Simulation summary

crystal	symmetry	system	lab value	theory	remark	result
Au2 Ge2 La1	I4/mmm	-	-	HSEsol	-	computed band gap 0.00 eV
Br6 Ca1 Cd1 In1 Na1	R3	-	-	GGA-PBEsol	-	bulk modulus 25 GPa
Al4 N3 P1	Cm	-	-	GGA-PBEsol	doubtful: the gap is so narrow that the bands may be inverted	hole mass (harmonic mean over directions) 0.387 m_e
Ca4La4IrRu	I4/mmm	+0.5% biaxial strain in the (001) plane	-	PET-OMat-S (machine-learned potential)	-	volume 37.0 Å³ per atom
Ag2 In1 Zn1	Fmmm	-	-	OFR2	-	volume 17.4 Å³ per atom
TiSiP2	Pm	-	-	PET-OMAD-S (machine-learned potential)	-	volume 14.5 Å³ per atom
Au2 Ba1 Ga1 Zn1	I-4m2	-	-	PET-OMat-S (machine-learned potential)	without LO-TO splitting	highest zone-center phonon 145 cm⁻¹
Au1 Ba2 P2 Pd1	P-6m2	external pressure of 2 GPa	-	rev-vdW-DF2	-	lowest optical phonon at the zone centre (negative if imaginary) 67.16 cm⁻¹
Cu1 Ga2 Ru1	P4/mmm	constrained to the RuIrGa2 lattice	-	GGA-PBEsol	doubtful	mean Fermi velocity 5.442 10⁵ m/s
α′-Ag3In	-	+0.5% strain applied along the [111] axis	unstrained Ag3In (Pm-3m): volume 17.79 Å³/atom (diffraction)	HSE	doubtful: the k-mesh, or the interpolation on it, may be too coarse	volume 18.7 Å³ per atom
Hg1 Mg1 S2	R-3m	-0.5% (0001) biaxial strain	-	r²SCAN	-	static dielectric constant 8.1
Fe7Pd	Im-3m	-	-	r²SCAN	-	density of states within about 0.2 eV of the Fermi level 0.469 states/eV per atom; spin polarisation near the Fermi level -43.78 %; largest spin moment on one atom 2.960 μB
CuAgBi2O4	C2/m	-	-	PBEsol+U	-	volume 17.1 Å³ per atom
Al2 In1 N3	P-3m1	-	-	r²SCAN	-	lowest optical phonon at the zone centre (negative if imaginary) 160.2 cm⁻¹; mean lattice thermal conductivity at 300 K 15.56 W/(m K); lattice thermal conductivity across the c axis at 300 K 16.53 W/(m K); lattice thermal conductivity along the c axis at 300 K 13.64 W/(m K); mean lattice thermal conductivity at 300 K with a single isotope of each element 15.58 W/(m K)
Ag1 Cu1 Mn2 O4	P-6m2	-	-	HSE03	not the ground state	magnetic moment 1.00 μB per atom
orthorhombic chromium monoboride	-	[001]–[010] shear strain: +2.25%	-	HSE	-	lowest optical phonon at the zone centre (negative if imaginary) 281.1 cm⁻¹